DFT results

HSEsol run on CsCrTe2 (space group R3m, No. 160), neutral Cr-site vacancy (V_Cr), supercell of 28 atoms finished: calculated maximum bandgap in the neighbourhood of the Fermi energy = 0.574 eV, calculated energy separation between the highest filled and lowest empty states = 0.000 eV, total spin magnetic moment of the cell = 15 Bohr magnetons, highest spin moment of any atom = 3.405 Bohr magnetons
HSE run on In2GaP2As (space group Cm, No. 8), neutral P-on-As antisite defect (P_As), supercell of 36 atoms finished: calculated maximum bandgap in the neighbourhood of the Fermi energy = 1.240 eV, calculated energy separation between the highest filled and lowest empty states = 1.240 eV
HSE run on Mg2AgInS4 (space group Cm), neutral Mg vacancy (site 2 of 2), 32-atom cell (remark: doubtful) finished: calculated maximum bandgap in the neighbourhood of the Fermi energy = 1.108 eV, total spin magnetic moment of the cell = 0.500 Bohr magnetons, highest spin moment of any atom = 0.234 Bohr magnetons
HSE run on Y2Si2O7 (space group P21/m), Ge substituting for Si (site 1 of 2), 1 in 8 finished: calculated maximum bandgap in the neighbourhood of the Fermi energy = 6.743 eV, calculated energy separation between the highest filled and lowest empty states = 6.743 eV
N12 run on Fr2AsCl5 (space group I4mm), Te substituting for Cl (site 2 of 2), 1 in 20 finished: calculated maximum bandgap in the neighbourhood of the Fermi energy = 2.594 eV, calculated energy separation between the highest filled and lowest empty states = 0.110 eV
HSE run on NaY2AgSe4 (space group P2/m, No. 10), neutral Se-site vacancy (V_Se) (next to 1 Ag, 2 Na and 3 Y), supercell of 32 atoms finished: calculated maximum bandgap in the neighbourhood of the Fermi energy = 2.427 eV, calculated energy separation between the highest filled and lowest empty states = 2.427 eV
CAM-B3LYP run on X1-Lu2SiO5 finished: calculated maximum bandgap in the neighbourhood of the Fermi energy = 9.492 eV, calculated energy separation between the highest filled and lowest empty states = 9.492 eV; vs expt.: Lu2SiO5 (C2/c): optical gap 6.6 eV (8 K)
Hartree-Fock run on HfTi2GeO8 (space group Immm, No. 71) finished: calculated maximum bandgap in the neighbourhood of the Fermi energy = 12.74 eV, calculated energy separation between the highest filled and lowest empty states = 12.74 eV
HSE12 run on CuInW2O8 (space group P2, No. 3) finished: calculated maximum bandgap in the neighbourhood of the Fermi energy = 2.369 eV, calculated energy separation between the highest filled and lowest empty states = 2.369 eV
HSE run on Pb5SSe2Te2 (space group Immm, No. 71), neutral Se-on-Pb antisite defect (Se_Pb) (next to 2 S and 4 Te), supercell of 30 atoms finished: calculated maximum bandgap in the neighbourhood of the Fermi energy = 0.769 eV, calculated energy separation between the highest filled and lowest empty states = 0.769 eV
B1WC run on Hf5S6Se2Te2 (space group Cm, No. 8) finished: calculated maximum bandgap in the neighbourhood of the Fermi energy = 0.699 eV, calculated energy separation between the highest filled and lowest empty states = 0.699 eV
HSE run on Ag3PS4 (space group Pmn21, No. 31), S-site Te (Te_S) (site 2 of 3), substitution level 1/16 finished: calculated maximum bandgap in the neighbourhood of the Fermi energy = 1.853 eV, calculated energy separation between the highest filled and lowest empty states = 1.853 eV; vs expt.: undoped Ag3PS4 (Pmn21): band gap 2.43 eV (powder, diffuse reflectance)
LDA run on WMo2Te6 (space group P-6m2, No. 187) finished: calculated maximum bandgap in the neighbourhood of the Fermi energy = 0.829 eV, calculated energy separation between the highest filled and lowest empty states = 0.829 eV
HSE run on Rb2NaTlF6 (space group Fm-3m, No. 225) finished: calculated maximum bandgap in the neighbourhood of the Fermi energy = 5.702 eV, calculated energy separation between the highest filled and lowest empty states = 5.702 eV
RS-DDH run on Mg2CdTe3 (space group Cc, No. 9), Te-site Bi (Bi_Te) (site 1 of 3), substitution level 1/18 finished: calculated maximum bandgap in the neighbourhood of the Fermi energy = 1.174 eV, calculated energy separation between the highest filled and lowest empty states = 0.993 eV, total spin magnetic moment of the cell = 1 Bohr magnetons, highest spin moment of any atom = 0.322 Bohr magnetons
r²SCAN run on andalusite (Al2SiO5), Si-site Li (Li_Si), substitution level 1/4 finished: calculated maximum bandgap in the neighbourhood of the Fermi energy = 4.531 eV, calculated energy separation between the highest filled and lowest empty states = 0.665 eV; vs expt.: undoped Al2SiO5 (andalusite, Pnnm): band gap 9.2 eV (300 K, normal-incidence specular reflectance)